DFT results

ThOHCl in R-3m was studied in DD-r2SCANH, where its computed max. energy gap near E_F equals 6.208 eV and its computed HOMO-LUMO energy gap ΔE_HL equals 6.208 eV.
A substitutional tungsten impurity at the tantalum site in Ta₂Nb₄Si₅ in C2/c (1 in every 8 substituted) was studied in PET-OMAD-S (machine-learned potential), where its energy of substitution equals 0.52 eV.
Within PET-MAD-S 1.6 (machine-learned potential), the (10-10) surface of UOs2 in P63/mmc (9.3 Å film) is found to have a surface energy γ of 2.65 J m-2.
Within PBEsol+DMFT, Ta₄Mo in R3̄m is found to have a computed E_gap of 0.00 eV.
Within r2SCAN+rVV10, a substitutional arsenic impurity at the sulfur site (4-fold site) in MgMnBi₂S₄Br₂ in C2/m (1 in every 12 substituted) (remark: not the ground state) is found to have a total spin moment m_s of the cell of 14 Bohr magnetons and a largest atomic spin magnetic moment of 4.452 Bohr magnetons.
A neutral K vacancy in KMnF2Cl2 in C2/m (24-atom cell, from the pure elements) was studied in BEEF-vdW (remark: not the ground state; doubtful: it includes the strain energy of another functional's geometry), where its formation enthalpy equals 4.84 eV.
Within PBEsol, a neutral lithium interstitial defect in ordered Ga₀.₈Al₀.₂P₀.₈As₀.₂ in I4̄ (30-atom supercell, referenced to the pure elements) is found to have a formation enthalpy of 0.49 eV.
Within HSE06, Pd₂Zn₅ (100) in P4/mbm (4.4-Å-thick slab) is found to have a computed E_gap of 0.00 eV.
A substitutional cadmium impurity at the indium site in In₂Se in P3̄m1 (1 in every 18 substituted) was studied in PBEsol (remark: doubtful), where its mean density of states in a window of roughly ±0.4 eV centred on E_F equals 0.322 states/eV per atom.
In experiments on bulk PbHfO3 (perovskite, Pbam), the band gap is 3.4 eV (optical measurement). Within HSE06, PbHfO₃ (112̄0) in R3̄ (11.3-Å-thick slab) is found to have a computed E_gap of 4.44 eV.
Within HSE06, a substitutional phosphorus impurity at the carbon site (site 3 of 3) in Hf₄Ti₄C₅ in R3m (1 in every 10 substituted) is found to have an energy of substitution of -0.42 eV.
Within HSE06, ordered Ta₀.₆₂₅Nb₀.₃₇₅Co in Cm is found to have a computed E_gap of 0.00 eV.